Calculated properties

Formula, Space group, System, experiment, Method, Remark, Result
Pt3PdSi4, Pm, -1.6% biaxial strain in the (001) plane, -, PBE, -, D(E) averaged from about 0.2 eV below to about 0.2 eV above EF 0.250 states/eV per atom; strain energy 6.228 meV/atom; mean biaxial stress (tension positive) -4.153 GPa
LaSc2S4I, P4/mmm, -2% uniaxial strain along [100], -, LDA, -, strain energy 1.711 meV/atom; uniaxial stress σ (positive in tension) -0.898 GPa
Zr2WMoS8, #156, uniaxially strained by +0.75% along [1-100], -, PBE+D3(BJ), doubtful, D(E) averaged from about 0.4 eV below to about 0.4 eV above EF 0.157 states/eV per atom
double perovskite La2CrFeO6, #148, uniaxially strained by -1.5% along [1-100], -, MACE-MPA-0+D3(BJ) (machine-learned potential), -, strain energy -0.850 meV/atom; uniaxial stress σ (positive in tension) -0.799 GPa
GaAl3AsSb3, #8, "+2% (100) biaxial strain, out-of-plane dimension fixed", -, GLLB-SC, -, hole eff. mass (directional harmonic avg.) 0.153 m_0
BaAl2HfO6, #123, -, -, PBEsol, -, lowest optical-branch frequency at the BZ center (negative for an imaginary mode) -219.0 1/cm
CoAg, #187, -, -, PET-OMat-S (machine-learned potential), -, ΔEf 0.44 eV/atom
Zr3TiSi4, Pm, "-3% uniaxial strain along [010], other dimensions held", -, optB86b-vdW, -, D(E) averaged from about 0.2 eV below to about 0.2 eV above EF 0.297 states/eV per atom
Ge2SiC, #187, at 2 GPa, -, LDA, doubtful: it relaxed to a cell whose proportions differ from the given one's by over 8%, average volume per atom 16.6 Å3/atom
CdTe, #194, -, CdTe (F-43m): volume = 34.01 Å³/atom (diffraction), PET-MAD-S 1.6 (machine-learned potential), -, average volume per atom 33.8 Å3/atom
MgZn2O3, #36, uniaxially strained by -3% along [010], -, PBEsol, -, unit cell dimension a 3.306 Å; length of lattice vector b 16.32 Å; length of lattice vector c 5.226 Å; volumetric mass density 4.782 g cm⁻³; avg. NN distance rNN 1.965 Å; minimum first-shell distance around Zn 1.964 Å
In3As2Sb, #156, uniaxially strained by +1.5% along [11-20], -, PET-OMat-S (machine-learned potential), -, strain energy 1.073 meV/atom; uniaxial stress σ (positive in tension) 0.769 GPa